Calculated properties

- B1 Rh1 Ta1 (Pnma, orthorhombic): r2SCAN meta-GGA volume 12.2 Å³ per atom
- YCo3Ni2 (Cmmm): r2SCAN meta-GGA volume 13.6 Å³ per atom
- Li1 S3 Ta1 (Cmcm, orthorhombic): r2SCAN meta-GGA volume 18.1 Å³ per atom
- Ag1 Au1 Se2 (P21/c, monoclinic): HSE06 hybrid DFT volume 23.4 Å³ per atom
- Ag1 F7 Lu2 (C2/m, monoclinic): HSE06 hybrid DFT volume 12.5 Å³ per atom
- Ba1 Cd1 Zn1 (P63/mmc, hexagonal): r2SCAN meta-GGA volume 31.1 Å³ per atom
- Cl4 Cs1 I1 Ti2 (C2/m, monoclinic): r2SCAN+U+rVV10 volume 30.2 Å³ per atom
- Ag1 Bi1 K2 (Cmcm, orthorhombic): r2SCAN+rVV10 volume 34.7 Å³ per atom [experiment: Ag1 Bi1 K2 (C2221): volume 35.01 Å³/atom (diffraction)]
- I2 Li6 S4 Si1 (P1, triclinic): r2SCAN meta-GGA volume 22.3 Å³ per atom
- Mn3 O8 Sm2 (C2/m, monoclinic): r2SCAN+U volume 12.6 Å³ per atom
- Ag5 Mg1 (P-62m, hexagonal): r2SCAN meta-GGA volume 17.4 Å³ per atom
- Au2 Ca1 Li1 P2 (P-3m1, trigonal): r2SCAN meta-GGA volume 19.3 Å³ per atom
- Li2 O2 Zn1 (I-4, tetragonal): r2SCANh volume 9.6 Å³ per atom
- KMgI3 (P63/mmc): r2SCAN+rVV10 volume 38.6 Å³ per atom
- Ca2 Se3 Tl2 (R-3m, rhombohedral): DFT (PBE) volume 30.5 Å³ per atom
- As1 Ni1 Zr1 (P-62m, hexagonal): r2SCAN meta-GGA volume 15.5 Å³ per atom